DFT results

compound & symmetry & case & functional & remark & result & experiment \\
\hline
cubic SrBi$_{3}$ & Pm$\bar{3}$m & - & PBEsol & doubtful & density of states within about 0.2 eV of the Fermi level 0.478 states/eV per atom; mean Fermi velocity 9.279 10⁵ m/s & - \\
monoclinic YScGa$_{2}$N$_{4}$ & Cm & pressure: 9 GPa & r2SCAN & - & calculated band gap 1.84 eV & - \\
orthorhombic ordered AlP$_{0.25}$As$_{0.75}$ & Amm2 & biaxially strained by -0.8% in the (001) plane & PBE & - & energy relative to the unstrained cell 1.091 meV/atom; mean in-plane stress, positive in tension -0.925 GPa & - \\
rhombohedral ordered Sc$_{0.5}$In$_{0.5}$N & R$\bar{3}$m & +1.5% axial strain in the [0001] direction & PBE & - & mean transverse strain -0.274 % & - \\
WMoSSe3 & P3m1 & +4.5% shear strain between [1-100] and [11-20] & rev-vdW-DF2 & - & mean distance to the nearest neighbour 2.484 Å; shortest distance from S to its first shell of neighbours 2.413 Å; longest distance from S to its first shell of neighbours 2.447 Å & - \\
BiSbSe$_{3}$ & - & two-dimensional structure & HSE06 & doubtful & electron affinity 4.77 eV & - \\
zincblende SnTe & - & - & r2SCAN & - & density 4.440 g/cm³; mean distance to the nearest neighbour 3.104 Å; lattice constant a 7.169 Å; shortest distance from Sn to another atom 3.104 Å & SnTe (Fm-3m): density = 6.445 g/cm³ (single crystal, 300 K) \\
Ge4STe3 & Pm & +4.5% biaxial strain in the (010) plane & rev-vdW-DF2 & doubtful: the gap is so narrow that the bands may be inverted & mean electron mass 0.31 m_e & - \\
TaW2Mo2 & Cm & - & PBEsol & - & shortest distance from Ta to its first shell of neighbours 2.750 Å; longest distance from Ta to its first shell of neighbours 2.771 Å & - \\
Zr2TaTiSi4 & Pm & +2% uniaxial strain along [100] & PBEsol & - & density of states within about 0.2 eV of the Fermi level 0.422 states/eV per atom; energy relative to the unstrained cell 5.413 meV/atom; uniaxial stress, positive in tension 5.322 GPa & - \\
MnCo4Ni3 & P-4m2 & - & PET-OMat-S (machine-learned potential) & - & volume 11.1 Å³/atom & - \\
WZ AlAs & - & -3.6% axial strain in the [11$\bar{2}$0] direction & r2SCAN+D4 & - & energy relative to the unstrained cell 11.73 meV/atom; uniaxial stress, positive in tension -4.674 GPa & - \\
tetragonal Al$_{3}$PAs$_{2}$ & I$\bar{4}$m2 & +1.5% axial strain in the [100] direction & PBE+D3(BJ) & - & calculated band gap 1.46 eV & - \\
monoclinic Ti$_{2}$NbN$_{3}$ & C2/m & +1.2% [010]/[100] shear strain & LDA & - & mean distance to the nearest neighbour 2.093 Å; shortest distance from N to its first shell of neighbours 2.069 Å; longest distance from N to its first shell of neighbours 2.157 Å & - \\
GaPt7 & Fm-3m & - & AM05 & - & energy of formation -0.23 eV/atom & - \\
SiGe & I-4m2 & - & PBEsol & - & volume 16.6 Å³/atom & - \\
cubic Na$_{3}$ScI$_{6}$ & Fm$\bar{3}$m & pressure: 4.5 GPa & PET-MAD-S 1.6 (machine-learned potential) & - & volume 34.4 Å³/atom & - \\
LuInGa2O6 & P-3m1 & -1% biaxial strain in the (0001) plane & PBE+D3 & - & calculated band gap 1.65 eV & - \\
rhombohedral AgCrS$_{2}$ & R3m & (10$\bar{1}$1)-layered antiferromagnetic order & HSEsol & - & calculated band gap 1.65 eV & - \\
rhombohedral Li$_{2}$MnV$_{3}$O$_{8}$ & R$\bar{3}$m & pressure: 2 GPa & PBE & doubtful & largest spin moment on one atom 2.847 μB & - \\
wurtzite GaN & P63mc & at 1.5 GPa & r2SCAN+rVV10 & - & enthalpy relative to the P63/mmc structure -498.1 meV/atom & - \\
orthorhombic LaPtInSi$_{2}$ & Pmm2 & +2% axial strain in the [100] direction & PET-OMat-S (machine-learned potential) & - & volume 20.7 Å³/atom & - \\
Ru5Pt3Ag2 & Cmmm & - & r2SCAN & doubtful: it includes the strain energy of another functional's geometry & energy of formation 0.36 eV/atom & - \\
tetragonal ordered In$_{0.5}$Ga$_{0.5}$P & P$\bar{4}$m2 & in the InGaAs$_{2}$ lattice & HSE06 & - & calculated smallest direct gap 1.285 eV & unstrained In0.5Ga0.5P (alloy, F-43m): band gap = 1.85 eV (direct) \\
CrNbCN & R3m & - & SCAN & - & energy of formation -0.71 eV/atom & - \\
tetragonal BaTiO$_{3}$ & - & biaxially strained by +3% in the (100) plane & LDA & - & volume 12.8 Å³/atom & unstrained BaTiO3 (P4mm): volume = 12.81 Å³/atom (298 K, diffraction) \\
trigonal Fe$_{2}$Ni & P$\bar{3}$m1 & biaxially strained by -3.6% in the (0001) plane & EAM (force field) & - & volume 10.4 Å³/atom & - \\
CoNiBr$_{4}$ & - & two-dimensional structure, isotropic in-plane strain of +0.75% & LDA+U & - & net moment 0.83 μB/atom & - \\
tetragonal Fe$_{3}$Co$_{2}$Pd & P4/mmm & - & PBE & - & density of states within about 0.2 eV of the Fermi level 0.666 states/eV per atom; spin polarisation near the Fermi level -56.42 %; largest spin moment on one atom 2.840 μB & - \\
tetragonal Co$_{3}$Cu$_{3}$Cd$_{2}$N$_{2}$ & P$\bar{4}$m2 & biaxially strained by +0.8% in the (001) plane & r2SCAN & - & calculated band gap 0.00 eV & - \\
trigonal Na$_{2}$SeO & P31m & - & PBE & - & mean electron mass 0.42 m_e & - \\
rhombohedral Sr$_{7}$NiPt$_{2}$O$_{12}$ & R32 & - & r2SCAN & - & largest spin moment on one atom 1.650 μB & - \\